Calculated properties

ordered In0.75Ga0.125Al0.125N (space group Pm), -0.5% biaxial strain in the (001) plane
functional: SevenNet-l3i5+D3(BJ) (machine-learned potential)
volume: 14 Å³/atom

trigonal Al<sub>2</sub>Ga<sub>3</sub>InN<sub>3</sub>P<sub>3</sub> (space group P31m)
functional: MACE-MPA-0 (machine-learned potential)
elastic constant C44: 40.54 GPa
Poisson's ratio (Hill average): 0.278
Vickers hardness (empirical estimate): 6.900 GPa
longitudinal speed of sound in a polycrystal: 5.790 km/s
transverse speed of sound in a polycrystal: 3.209 km/s
elastic Debye temperature: 422.4 K

tetragonal AsTa (space group I4<sub>1</sub>md)
functional: PBEsol
elastic constant C44: 91.38 GPa

PtCo3SiS2 (space group R-3m), at 5 GPa
functional: PBEsol
magnetic moment: 0.3 μB/atom

Rb2Mn3O7 (space group P-421m)
functional: PBE+U
calculated gap between filled and empty bands at the mesh's k-points, which can be wider than the band gap (0 if under 0.1 eV): 0.73 eV

trigonal Hg<sub>3</sub>S<sub>2</sub>Te (space group P3m1)
functional: Stillinger-Weber (force field)
bulk modulus: 56 GPa

cubic Al<sub>2</sub>CrMn (space group Fm-3m)
functional: LDA
magnetic moment: 1.1 μB/atom

wurtzite OZn (space group P6<sub>3</sub>mc)
functional: PBE
remark: doubtful
mean electronic relative permittivity: 5.493
expt.: electronic permittivity = 3.75 (wurtzite)

MnCoPd2 (space group Pmmm)
functional: PET-OMat-S (machine-learned potential)
formation energy: -0.1 eV/atom

BiSbSTe2 (space group Cm), +1.6% biaxial strain in the (100) plane
functional: HSE06@PBE
calculated band gap: 0.2 eV

monoclinic BaEu<sub>2</sub>Li<sub>4</sub>Pb<sub>8</sub> (space group C2/m)
functional: PBE+U
lattice constant a: 18.75 Å
lattice constant b: 7.060 Å
lattice constant c: 6.804 Å
β of the conventional cell: 99.60 °

PbGeO2 (space group Cmc21)
functional: PBEsol
remark: doubtful
lattice constant c: 10.68 Å

rhombohedral Sb<sub>5</sub>Sn (space group R32)
functional: PBEsol
density of states within about 0.2 eV of the Fermi level: 0.553 states/eV per atom

Pb2SSe (space group R-3m)
functional: rev-vdW-DF2
volume: 29 Å³/atom

MgZn3O4 (space group P3m1)
functional: HSE06@PBE
calculated smallest direct gap: 2.871 eV
expt.: Mg0.25Zn0.75O (alloy, wurtzite, P63mc): band gap = 3.8 eV (film, 300 K, optical absorption)

orthorhombic GaN<sub>3</sub>ScY (space group Imm2), -3% biaxial strain in the (001) plane
functional: MACE-MPA-0+D3(BJ) (machine-learned potential)
volume: 11 Å³/atom

AuGa2 (space group Fm-3m)
functional: MACE-MPA-0 (machine-learned potential)
volume: 20 Å³/atom
expt.: volume = 18.57 Å³/atom (diffraction)

trigonal MoN<sub>2</sub>Ti (space group P3m1)
functional: PBE
density of states within about 0.4 eV of the Fermi level: 0.452 states/eV per atom
energy relative to the P-6m2 order with 12% unlike pairs: -0.447 meV/atom

tetragonal Cd<sub>3</sub>MgS<sub>6</sub>Sn<sub>2</sub> (space group P4mm)
functional: rVV10
volume: 26 Å³/atom

tetragonal NbP (space group I4<sub>1</sub>md)
functional: PET-OMat-S (machine-learned potential)
remark: without LO-TO splitting
highest zone-center phonon: 366 cm-1
expt.: highest zone-centre phonon = 389.2 cm⁻¹ (non-centrosymmetric body-centred tetragonal (NbAs type), single crystal, 300 K, polarized micro-Raman)

alpha-FeO<sub>4</sub>S
functional: PBE
volume: 12 Å³/atom
expt.: FeO4S (Pnma): volume = 11.81 Å³/atom (293 K, diffraction)

TiCuBi (space group P63/mmc)
functional: PBEsol
magnetic moment: 0.3 μB/atom

orthorhombic tridymite (O<sub>2</sub>Si) (space group C222<sub>1</sub>), +3% uniaxial strain along [010]
functional: PBEsol
electron effective mass: 0.56 m_e
expt.: O2Si (amorphous): electron mass = 0.5 m_e (film, tunnelling effective mass, thermally grown thin oxide, Fowler-Nordheim tunnelling)

rhombohedral Cl<sub>4</sub>PbSr (space group R-3m)
functional: PBE
remark: without LO-TO splitting
highest zone-center phonon: 172 cm-1

L10 CoNi (space group P4/mmm)
functional: r2SCAN
volume: 11 Å³/atom

orthorhombic C<sub>4</sub>Li<sub>3</sub>Ni (space group Immm)
functional: PET-OMat-S (machine-learned potential)
lowest optical phonon at the zone centre (negative if imaginary): 203.3 cm⁻¹

tetragonal Ba<sub>2</sub>Hf<sub>3</sub>O<sub>9</sub>Pb (space group P4/mmm), at 4 GPa
functional: HSE06
calculated band gap: 4.7 eV

cubic SrHfO3 (space group Pm-3m), at 5 GPa
functional: PBE
calculated smallest direct gap: 4.059 eV
expt.: SrHfO3 (Pnma): band gap = 6.1 eV (film, spectroscopic ellipsometry)

cubic perovskite O<sub>3</sub>SnTi
functional: MACE-MPA-0 (machine-learned potential)
shear modulus (Hill average): 78.67 GPa
Young's modulus (Hill average): 206.9 GPa
elastic constant C11: 298.8 GPa
elastic constant C12: 130.3 GPa
elastic constant C44: 75.16 GPa
Poisson's ratio (Hill average): 0.315

trigonal Al<sub>2</sub>InP<sub>3</sub> (space group P3m1), at 8 GPa
functional: PBE
hole mass (harmonic mean over directions): 0.333 m_e

orthorhombic Al<sub>3</sub>As<sub>2</sub>P (space group Imm2)
functional: GFN1-xTB (tight binding)
remark: without LO-TO splitting
highest zone-center phonon: 404 cm-1

monoclinic F<sub>3</sub>N<sub>3</sub>Os<sub>2</sub> (space group C2)
functional: PBEsol
remark: doubtful
formation energy: -0.4 eV/atom